Crystal; Space group; System; measured; Functional; Remark; Result
rhombohedral KHCl2; No. 166; -; -; DFT-PBEsol; -; "G_Hill 2.13 GPa; Young's modulus (Voigt–Reuss–Hill average) 6.04 GPa; second-order elastic constant C11 14.11 GPa; second-order elastic constant C12 9.28 GPa; second-order elastic constant C13 10.67 GPa"
hexagonal ZnS; No. 186; uniaxially strained by +0.75% along [1-100]; unstrained ZnS (16-layer polytype, P63mc): volume = 19.78 Å³/atom (diffraction); DFT-PBEsol; -; volume 19.3 Å³/atom
tetragonal W2VO6; No. 136; -; -; DFT-HSE06; -; volume 10.7 Å³/atom
trigonal Fe3Co2Ni; No. 164; -; -; AM05; doubtful: it includes the strain energy of another functional's geometry; formation enthalpy 0.04 eV/atom
monoclinic C6Cl2N2S4; No. 14; +2.4% biaxial strain in (001), no Poisson relaxation; -; rVV10; -; computed E_g 0.82 eV
monoclinic Sr2SiCN4; No. 12; (001) biaxial strain, ε = -0.8%; -; DFT-PBEsol; -; volume 17.7 Å³/atom
trigonal TaW4MoAs6; No. 156; -; -; DFT-r2SCAN; -; volume 17.7 Å³/atom
rhombohedral Ti5Si; No. 155; -; -; rSCAN; -; computed E_g 0.00 eV
SiC2N4; Pn-3m; +2.4% biaxial strain in the (111) plane; -; evGW@r2SCAN; -; computed E_g 7.33 eV
rhombohedral SrSnZr2O6; No. 146; at 4 GPa; -; TM; -; electron effective mass m* 0.75 mₑ
orthorhombic Cu3InSe6; No. 65; -; -; MACE-MPA-0 (machine-learned potential); -; formation enthalpy -0.09 eV/atom
trigonal ordered In0.25Al0.75As0.875P0.125; No. 156; -; -; PET-OMat-S (machine-learned potential); -; lowest ω_opt(Γ) (< 0 if imaginary) 30.11 cm-1
trigonal Ba3Mg4Zn2Sb6; No. 157; -2.4% uniaxial deformation along [11-20], cell otherwise fixed; -; DFT-PBEsol; -; electron effective mass m* 0.30 mₑ
tetragonal Sc5RuPd4; No. 123; -; -; DFT-HSE06; -; density of states within about 0.2 eV of the Fermi energy 0.412 states/eV per atom
trigonal MgSb4Te7; No. 164; -; -; r2SCAN+rVV10; -; "unit-cell parameter a 4.286 Å; cell length c 24.09 Å; crystallographic density D_x 6.084 g/cm³; mean NN distance 3.003 Å"
Hf4CoNi3Si4; Pmm2; -; -; DFT-r2SCAN; -; density of states within about 0.4 eV of the Fermi energy 0.434 states/eV per atom
trigonal SbSeBr; No. 156; -; -; rev-vdW-DF2; -; 50th-percentile optical transition energy 3.248 eV
orthorhombic Bi2Te3; No. 43; (100) biaxial strain, ε = +1%; unstrained Bi2Te3 (R-3m): smallest direct gap = 0.18 eV; DFT-HSE06; -; computed minimum direct band gap 0.842 eV
Ti2Co3Ir; R-3m; -; -; DFT-r2SCAN; -; density of states within about 0.2 eV of the Fermi energy 1.324 states/eV per atom
cubic MgTiIrAl; No. 216; -; -; N12; -; bulk modulus 151 GPa
monoclinic C5H4N2O2; No. 11; uniaxially strained by -3% along [010]; unstrained C5H4N2O2 (P21/m): volume = 10.17 Å³/atom (293 K, diffraction); optB88-vdW; -; volume 9.3 Å³/atom
YP5; P21/m; +1% uniaxial strain along [100]; -; DFT-HSE06; -; volume 20.3 Å³/atom
trigonal Ni4Cu5Al3; No. 156; -; -; rMS-RPBEl; doubtful: it includes the strain energy of another functional's geometry; formation enthalpy -0.30 eV/atom
tetragonal AgSbS2; No. 99; -; AgSbS2 (C2/c): volume = 23.17 Å³/atom (diffraction); MACE-MPA-0 (machine-learned potential); -; volume 23.4 Å³/atom